ordered Al1.5Ga0.5O3 [R3, No. 146]
functional: DFT-r2SCAN
calculated smallest direct gap: 5.416 eV
measured: Al1.5Ga0.5O3 (alloy, R-3c): band gap = 7.88 eV (film, XPS energy-loss onset)

ordered Sn0.5Si0.5O2 [R-3m, No. 166], pressurized to 4 GPa
functional: DFT-PBEsol
mean electron effective mass: 0.57 m_e

Ba2AsNbO6 [P4/mmm, No. 123]
functional: DFT-PBE
volume: 15 Å³/atom

ZrOTe [F-43m]
functional: GW (G0W0 from PBE)
calculated band gap: 0.8 eV

CsBiO2 [R-3m, No. 166]
functional: DFT-PBE
density: 7.545 g/cm³
mean distance to the nearest neighbour: 2.626 Å
lattice constant a: 3.712 Å
lattice constant c: 20.69 Å
mean distance from the Cs site to its 6 nearest neighbours: 3.077 Å

ordered W0.5Mo0.5Te2 [P2_1/m, No. 11]
functional: r²SCAN+D3(BJ)
density of states within about 0.4 eV of the Fermi level: 0.260 states/eV per atom

LuTaO4 (lutetium orthotantalate) [I-4m2, No. 119]
functional: DFT (LDA)
remark: doubtful
mean electron effective mass: 0.47 m_e

Ti2S2SeTe, sheet, on the lattice of Zr2S2SeTe
functional: DFT-PBE
mean distance to the nearest neighbour: 2.544 Å
height between the outermost atoms: 2.999 Å
mean distance from the Ti site to its 6 nearest neighbours: 2.609 Å

TaNbC2 [P-6m2], -1.6% biaxial strain in the (0001) plane
functional: DFT-PBEsol
calculated band gap: 0.0 eV

TiSi7C8 [P3m1], -3% biaxial strain in the (0001) plane
functional: DFT (LDA)
hole mass (harmonic mean over directions): 0.855 m_e
energy relative to the unstrained cell: 36.23 meV/atom
mean in-plane stress, positive in tension: -19.19 GPa

AgBi2 [Cmcm, No. 63]
functional: PET-OMat-S (machine-learned potential)
lowest optical phonon at the zone centre (negative if imaginary): 34.45 cm⁻¹

MgCd2SSe2 [Imm2]
functional: PBE0@PBE
calculated smallest direct gap: 2.687 eV

Ta3VO10 [Pm], -1% uniaxial strain along [100]
functional: DFT-r2SCAN
lattice constant a: 3.857 Å
lattice constant b: 3.794 Å
lattice constant c: 12.76 Å
density: 6.704 g/cm³
mean distance to the nearest neighbour: 1.863 Å
shortest distance from V to its first shell of neighbours: 1.606 Å

Zr3Ge3N8 [C2], +1% biaxial strain in the (100) plane
functional: SevenNet-l3i5 (machine-learned potential)
volume: 13 Å³/atom

ε-FeSi [P213], +0.8% uniaxial strain along [001]
functional: CHGNet 0.3.0 (machine-learned potential)
energy relative to the unstrained cell: 0.153 meV/atom
uniaxial stress, positive in tension: 0.414 GPa

monoclinic MnSb2S4, ε_biax = -0.75% in the (001) plane
functional: HSEsol
largest spin moment on one atom: 4.455 μB